LiO [C2/m], -3.6% uniaxial strain along [010]; PBE0-1/3; computed smallest direct gap 6.759 eV; vs experiment: unstrained LiO (P63/mmc): optical gap = 3.0 eV (powder, 295 K, UV/Vis diffuse reflectance)
YLu5WO12 [#1]; r²SCAN (remark: doubtful); mean electron mass 3.42 m_e
CsKYInCl6 [#146]; HSE; computed band gap 4.4 eV
Ti2CuB2 [#65]; SOGGA; volume 11 Å³/atom
MgZrRuCu [#99]; PET-OMat-S (machine-learned potential); energy of formation -0.2 eV/atom
3R-tantalum disulfide, uniaxial strain ε = -2% along [0001]; optB88-vdW (remark: without LO-TO splitting); top optical phonon 402 cm-1; vs experiment: unstrained TaS2 (2H, P63/mmc): highest zone-centre phonon = 404 cm⁻¹ (single crystal, 300 K, Raman spectroscopy)
Mg2SnS3O [#8]; PET-OMAD-S (machine-learned potential) (remark: without LO-TO splitting); top optical phonon 553 cm-1
ordered Hf0.25Zr0.75O2 [#21]; GGA-PBEsol; lowest optical phonon at the zone centre (negative if imaginary) 114.3 cm⁻¹; mean electronic relative permittivity 4.404; mean lattice thermal conductivity at 300 K 10.06 W/(m K); mean lattice thermal conductivity at 300 K with a single isotope of each element 10.12 W/(m K); long-wavelength refractive index (mean over directions) 2.099
BiGaO3 [#148]; HSE06+D3(BJ); mean electron mass 0.94 m_e
CsCaSbCl6 [#149]; HSE; computed smallest direct gap 4.451 eV
BaPtGa [#194]; SevenNet-l3i5 (machine-learned potential); shear modulus (Hill average) 10.02 GPa; Young's modulus (Hill average) 28.22 GPa; elastic constant C11 69.56 GPa; elastic constant C12 58.51 GPa; elastic constant C13 37.35 GPa; elastic constant C33 61.73 GPa
Mg2ZnO3 [#156], P = 6 GPa; HSE; computed smallest direct gap 3.757 eV
Au2AsPSe8 [#1]; rVV10 (remark: doubtful); hole mass (harmonic mean over directions) 0.987 m_e
GeSiO4 [Cmmm], -2% biaxial strain in the (001) plane; rigid-ion Morse (force field); energy relative to the unstrained cell 11.38 meV/atom; mean in-plane stress, positive in tension -10.71 GPa
Cd4Zn2SeS3Te2 [#5], (001) biaxial strain, ε = -3%; HSE; lowest optical phonon at the zone centre (negative if imaginary) 36.15 cm⁻¹
NaRa2O6I [#225]; GGA-PBEsol; shear modulus (Hill average) 46.41 GPa; Young's modulus (Hill average) 117.0 GPa; elastic constant C11 139.1 GPa; elastic constant C12 52.47 GPa; elastic constant C44 48.60 GPa
Cu3Al5 [#10]; PET-MAD-S 1.6 (machine-learned potential); volume 14 Å³/atom
trigonal lithium niobate, (0001) biaxial strain, ε = -2%; PBEsol+DMFT; computed band gap 4.8 eV; vs experiment: unstrained LiNbO3 (trigonal, R3c): band gap = 4.2 eV (single crystal)
ordered Mg0.75Cd0.25Se [#65]; HSE; energy of formation -1.2 eV/atom
ordered Hg0.25Cd0.75S0.75Te0.25 [#160]; r²SCAN; energy of formation -0.6 eV/atom
ZnTl2SnSb4 [#121]; r2SCAN+SOC; volume 34 Å³/atom
K2InH5 [P4/mmm]; SevenNet-0 (machine-learned potential); lowest optical phonon at the zone centre (negative if imaginary) 71.43 cm⁻¹
ordered Sc4ZrZn0.5Hg0.5 [#139], uniaxial strain ε = +2% along [110]; LDA; density of states within about 0.4 eV of the Fermi level 1.322 states/eV per atom; energy relative to the unstrained cell 2.343 meV/atom; uniaxial stress, positive in tension 1.453 GPa
Y2Sb [P4/nmm]; HSE; volume 28 Å³/atom
ordered ZnSe0.8Te0.2 [#160]; PET-OMAD-S (machine-learned potential); volume 23 Å³/atom
BaPt2Ga2 [#139]; HSEsol; computed band gap 0.0 eV
La3Ag [#123]; HSE (remark: doubtful: it includes the strain energy of another functional's geometry); energy of formation -0.1 eV/atom
Ni6Ge2Si [#189]; mTASK; density of states within about 0.2 eV of the Fermi level 0.271 states/eV per atom
beta-strontium cyanamide; PET-OMAD-S (machine-learned potential) (remark: without LO-TO splitting); top optical phonon 2011 cm-1
ordered Cd0.25Zn0.75Te [#160], uniaxial strain ε = +1.5% along [11-20]; GW (G₀W₀@r2SCAN); computed smallest direct gap 2.092 eV
ordered Sn0.375Si0.625 [#160]; rev-vdW-DF2; elastic constant C33 129.8 GPa; elastic constant C44 36.23 GPa; Poisson's ratio (Hill average) 0.227; Vickers hardness (empirical estimate) 6.049 GPa; longitudinal speed of sound in a polycrystal 5.356 km/s; transverse speed of sound in a polycrystal 3.184 km/s
ordered MgSi0.5Ge0.5Se3 [#146]; HSE12s; mean electron mass 0.36 m_e